When LiO2Cl (space group C2/c) is calculated with AFQMC, the E_coh is 2.864 eV atom⁻¹.
We ran AFQMC on AlN (space group P63/mmc) and found that its E_coh is 5.502 eV atom⁻¹. Experimentally, AlN (P63mc) has a cohesive energy of 5.85 eV per atom (with the zero-point energy taken out).
We ran AFQMC on GaO (space group Immm, orthorhombic) and found that its E_coh is 4.581 eV atom⁻¹.
When B5N2PAs2 (space group Cm) is calculated with AFQMC, the E_coh is 5.063 eV atom⁻¹.